Simulation summary

When RbTa2N3 in P-3m1 is calculated with DFT-r2SCAN, the volume is 13.2 Å³/atom.

When Be4ZrN4 in Cmcm is calculated with a search for surface states (r2SCAN), the calculated in-gap extent of unoccupied surface states below the bulk CBM is 0.00 eV, the calculated extent of occupied surface states into the band gap is 0.04 eV and the calculated total in-gap energy width of surface states is 0.04 eV.

When the (102) face of TiRhSi in Pnma is calculated with DFT-r2SCAN, the γ_surf is 2.42 J m-2.

We ran r2SCAN+rVV10 on Y5Te4Se4 in P2/m and found that its heat of formation is -1.76 eV atom⁻¹.

We ran r2SCAN+rVV10 on Ca16Bi12Sc15NbS20 in R3m and found that its calculated band gap is 0.00 eV.

We ran DFT-HSE06 on PbHfO3 in R-3 and found that its volume is 19.6 Å³/atom. Measurements on PbHfO3 (Pbam) find a volume of 13.97 Å³/atom (diffraction).

We ran r2SCAN, against HSE06's band edges on B on Si's site in Ca12Ga11Si12AsN36 in P1 and found that its donor level below the CBM is 2.09 eV, its acceptor charge transition level referenced to the VBM is 1.55 eV and its energy separation between the deepest defect level and the nearest band edge is 1.55 eV.

We ran DFT-r2SCAN on CsSbSe2 in P2_1/c and found that its B_0 is 16 GPa.

We ran DFT-HSE06 on Sr2ZrSiO6 in Fm-3m and found that its calculated lowest direct bandgap is 5.43 eV and its calculated E_g^SOC is 5.40 eV.

When Nb6I13F in C222_1 is calculated with r2SCAN+rVV10, the B_0 is 16 GPa.

When Cu2Si2O5 in C2 is calculated with DFT-r2SCAN, the crystallographic density D_x is 3.05 g/cc and the E_coh is 5.56 eV atom⁻¹.

We ran r2SCANh on Cu2InAlS4 in I-4 and found that its calculated lowest direct bandgap is 1.94 eV, its calculated E_g^SOC is 1.92 eV, its crystallographic density D_x is 4.17 g/cc and its energy above the convex hull of competing phases is 4 meV atom⁻¹.

When Cs3Bi7O9Te3 in P6_3cm is calculated with DFT-r2SCAN, the r2SCAN high-frequency relative permittivity is 4.22.

When NiTa2O6 in P42/mnm (ion: O, by: vacancy, directions: 3) is calculated with a learned potential (on structures that it relaxed and DFT didn't), the MLIP migration energy for three-dimensional vacancy-mediated O diffusion is 1.50 eV.

We ran DFT-r2SCAN on LaPd6Sn in P4/mmm and found that its crystallographic density D_x is 10.76 g/cc, its energy above the convex hull of competing phases is 19 meV atom⁻¹, its E_coh is 4.62 eV atom⁻¹ and its electronic DOS g(E_F) is 0.24 per eV per atom.

We ran DFT-r2SCAN on the neutral O vacancy (V_O) in SrLa3Sc2Ir2O12 in P1 and found that its change in net magnetic moment per vacancy is -0.02 μB.

When Sr3Ca3CuNi4O15 in P1 (element: O) is calculated with DFT-r2SCAN, the formation energy of a surface O vacancy is 0.19 eV.

We ran DFT-r2SCAN on Ca3Ga3TaSi2O14 in P321 and found that its heat of formation is -2.91 eV atom⁻¹.

When Ni4FeO5 in I4/m is calculated with r2SCAN+U, the crystallographic density D_x is 6.58 g/cc.

When RbCr2Te4 in R-3m is calculated with r2SCAN+D4, the heat of formation is -0.60 eV atom⁻¹.

We ran HSEsol on TlAg4Mg8Ga3Se16 in P-4m2 and found that its heat of formation is -0.94 eV atom⁻¹.

When Ra5PS3 in P2/m is calculated with r2SCAN+rVV10, the crystallographic density D_x is 5.57 g/cc and the E_coh is 4.15 eV atom⁻¹.

When Cs2ZnO2 in I4/mmm is calculated with DFT-HSE06, the calculated lowest direct bandgap is 3.52 eV and the calculated E_g^SOC is 3.44 eV.

When Cu12GeV4Te16 in I-43m is calculated with DFT-r2SCAN, the heat of formation is -0.21 eV atom⁻¹.